Computed values

[LDA] As₂Na₂Ni (space group Cmcm): V/N = 19.0 Å³ per atom
[PBEsol] Ta3MoO6 (space group R3), -0.5% uniaxial strain along [0001]: V/N = 11.1 Å³ per atom
[PET-OMat-S (machine-learned potential)] Ti3Mo3Cu7 (space group R3m): incompressibility = 159 GPa
[revTPSS] B₅InN₆ (space group P-62m) (remark: doubtful: it includes the strain energy of another functional's geometry): E_form = -0.61 eV/atom
[PET-OMat-S (machine-learned potential)] CrFeO₃ (space group R32): V/N = 10.4 Å³ per atom
[PBEsol] LiF (space group Fm-3m), at 6 GPa: V/N = 7.5 Å³ per atom [lab value: LiF (Fm-3m) at ambient pressure: volume 8.17 Å³/atom (diffraction)]
[PBEsol] Hf₃NbO₈ (space group Pm-3m), -1.5% biaxial strain in the (001) plane (remark: doubtful: the average over energy may be far from the value at the Fermi level itself, and can even change the other way): density of states within about 0.4 eV of the Fermi energy = 0.319 states/eV per atom
[SCAN] Al₃As₂P (space group Cmc2₁) (remark: doubtful: it includes the strain energy of another functional's geometry): E_form = -0.64 eV/atom
[rigid-ion Morse (force field)] GeSi2O6 (space group C2), +0.5% biaxial strain in the (001) plane: V/N = 13.9 Å³ per atom
[r²SCAN] BaGeNiO₄ (space group P2₁2₁2₁): maximum local spin moment = 1.640 μB
[PBE] Mo₄Nb₂NiW (space group P4/mmm), +1.5% biaxial strain in the (001) plane: total DOS at the Fermi energy = 1.268 states/eV per atom, mean in-plane normal stress in the tension-positive convention = 5.013 GPa
[PBEsol] ZrSn3S8 (space group R-3m), -3% uniaxial strain along [0001]: harmonic mean of the directional hole effective masses = 0.387 m₀
[LAK] AlAuS₂ (space group P-3m1): E_form = -0.52 eV/atom
[PET-OMat-S (machine-learned potential)] AgSn (space group R-3m): V/N = 22.8 Å³ per atom
[PBEsol] NbPdS₆Ta, two-dimensional crystal: density of states within about 0.2 eV of the Fermi energy = 0.170 states/eV per atom
[LDA] CsF₆Rb₂Sc (space group I4/m), +2.4% biaxial strain in the (110) plane: strain energy = 5.036 meV/atom, mean in-plane normal stress in the tension-positive convention = 1.729 GPa